Computed values

Crystal, Symmetry, System, Method, Remark, Result, experiment
monoclinic ORa4S3, C2/m, -, r2SCAN meta-GGA, doubtful, average electron effective mass 0.61 m₀, -
trigonal Pd2Tl3, P-3m1, -, MACE-MPA-0 (machine-learned potential), -, volume 23.3 Å^3/atom, -
CsRbSe, P42/mmc, -, PET-OMat-S (machine-learned potential), without LO-TO splitting, highest phonon wavenumber at q = 0 (without LO–TO splitting) 100 cm⁻¹, -
Cs2As2TeSSe4, P1, -, PET-MAD-S 1.6 (machine-learned potential), -, formation energy from the elements -0.51 eV per atom, -
ZnCu2SiS4, Pmn21, -, DFT (PBEsol), -, theoretical band gap 1.36 eV, "band gap 3.25 eV (orthorhombic, wurtzite-derived)"
monoclinic Cl5CrLi2O, Cm, -, PBEsol+U, -, magnetic moment per atom 0.11 μ_B/atom, -
orthorhombic SSc2Se2, Immm, -, r2SCAN0, -, theoretical minimum direct energy gap 2.861 eV, -
Ca3AlN3, P4/mmm, -, HSEsol, -, minimum optical phonon frequency ω_min at the Γ point (imaginary modes negative) 113.8 cm⁻¹, -
TaFePtPd, I-4m2, -1% biaxial strain in the (001) plane, EAM (force field), doubtful: it relaxed to a cell whose proportions differ from the given one's by over 8%, minimum optical phonon frequency ω_min at the Γ point (imaginary modes negative) 119.7 cm⁻¹, -
YGaO3, R32, -, r2SCAN+D3(BJ)-ATM, doubtful, harmonic average of the effective mass of holes over crystal directions 2.013 m₀, -
LiCaP, P-6m2, -, DFT (PBEsol), without LO-TO splitting, highest phonon wavenumber at q = 0 (without LO–TO splitting) 490 cm⁻¹, -
hexagonal Al3Zn, P-6m2, -, r2SCAN meta-GGA, -, in-plane ρ_0 × λ (⊥ c) 6.093 10⁻¹⁶ Ω m²; ρ_0 × λ (∥ c) 6.305 10⁻¹⁶ Ω m², -
tetragonal AuBaGaGe2, I-4m2, -, r2SCAN meta-GGA, -, volume 22.8 Å^3/atom, -
monoclinic AgHg2InS2Se2, Cm, -, r2SCAN meta-GGA, -, formation energy from the elements -0.37 eV per atom, -
triclinic AsF6O2P, P-1, at 2 GPa, HSE06+D3(BJ), -, theoretical band gap 7.45 eV, -
rhombohedral Ba2IrNi, R3m, -, r2SCAN+rVV10, -, magnetic moment per atom 0.17 μ_B/atom, -
MgTe, Fm-3m, at 0.5 GPa, GAM, -, volume 27.4 Å^3/atom, MgTe (P63mc) at ambient pressure: volume 32.42 Å³/atom (diffraction)
monoclinic N2Na2Si, C2/m, -, r2SCAN meta-GGA, without LO-TO splitting, highest phonon wavenumber at q = 0 (without LO–TO splitting) 1276 cm⁻¹, -
tetragonal Au2BaGa2, I4/mmm, -, HSE12s, -, minimum optical phonon frequency ω_min at the Γ point (imaginary modes negative) 55.42 cm⁻¹, -
tetragonal Hg3La2Sr, P4/mmm, -, PET-OMAD-S (machine-learned potential), -, c44 23.89 GPa; ν_VRH 0.352; longitudinal wave velocity of the polycrystalline aggregate 2.700 km/s; shear sound speed (polycrystalline) 1.291 km/s; Debye temperature from elastic wave velocities 141.0 K, -
monoclinic FH4Na5, C2/m, -, DFT (PBEsol), -, formation energy from the elements -0.71 eV per atom, -
cubic Pd3Zr, Pm-3m, on the lattice of TiPd3, PET-OMat-S (machine-learned potential), -, minimum optical phonon frequency ω_min at the Γ point (imaginary modes negative) 161.1 cm⁻¹, -
tetragonal ordered Cd0.25Zn0.75S, P-4m2, -, DFT (PBEsol), without LO-TO splitting, highest phonon wavenumber at q = 0 (without LO–TO splitting) 324 cm⁻¹, -
hexagonal Pt2Te, P63/mmc, +4.5% uniaxial strain along [1-100], vdW-DF-cx, -, N(E) within ~0.2 eV of E_F 0.511 states/eV per atom, -
NaAlAsH, P63mc, -, HSE06 hybrid DFT, -, volume 18.7 Å^3/atom, -
rhombohedral Ag2Pd3Sn2, R3m, -, r2SCAN meta-GGA, -, theoretical band gap 0.00 eV, -
rhombohedral As3B4In3P4, R3m, -, HSE12s, -, volume 17.3 Å^3/atom, -
B2 ScZn, Pm-3m, -, PET-OMAD-S (machine-learned potential), without LO-TO splitting, highest phonon wavenumber at q = 0 (without LO–TO splitting) 202 cm⁻¹, -
tetragonal gallium niobate (GaNbO4), I-4, -, PET-MAD-S 1.6 (machine-learned potential), -, volume 23.4 Å^3/atom, GaNbO4 (C2): volume 12.59 Å³/atom (diffraction)
tetragonal tin diselenide (SnSe2), I-42d, -3% uniaxial strain along [110], r2SCAN meta-GGA, without LO-TO splitting, highest phonon wavenumber at q = 0 (without LO–TO splitting) 242 cm⁻¹, -
tetragonal antimony telluride (Sb2Te3), I41md, -, DFT-LDA, -, theoretical band gap 0.00 eV, "Sb2Te3 (rhombohedral, R-3m): band gap 0.3 eV"
cubic Ir2Se4Zn, Fd-3m, -, DFT-LDA, -, theoretical minimum direct energy gap 0.504 eV, -